Computed values

| Compound | Space group | System | Theory | Remark | Volume [Å³ per atom] | observed |
|---|---|---|---|---|---|---|
| PbSb₂Sn | P-6m2 | - | PET-MAD-S 1.6 (machine-learned potential) | - | 36.6 | - |
| CsI₆RbZr | F-43m | - | PBE | - | 47.1 | - |
| MnP-type vanadium arsenide | Pnma | - | PBE | - | 15.6 | - |
| lithium scandium tetrafluoride | R-3m | - | vdW-DF2 | - | 11.7 | - |
| Al₅Cu₃Pt₂ | P4/mmm | - | EAM (force field) | doubtful: it relaxed to a cell whose proportions differ from the given one's by over 8% | 15.0 | - |
| Mg3HfSn2O9 | P4/mmm | - | PBEsol | - | 12.8 | - |
| Cd2Si2Sb3I3 | Cm | - | LDA | - | 28.0 | - |
| AgBr₆Rb₂Sc | Fm-3m | - | PBE | - | 33.8 | - |
| Ca2TiRuO6 | I4/m | - | PBE | - | 11.6 | - |
| HfSeTe | P3m1 | - | rev-vdW-DF2 | - | 27.4 | - |
| Al₃NP₂ | P3m1 | (0001) biaxial strain, ε = +3% | r2SCAN | - | 17.6 | - |
| rock-salt CrN | Fm-3m | -3% uniaxial strain along [111] | PBE | not the ground state | 8.8 | unstrained CrN (Fm-3m): volume = 8.92 Å³/atom (diffraction) |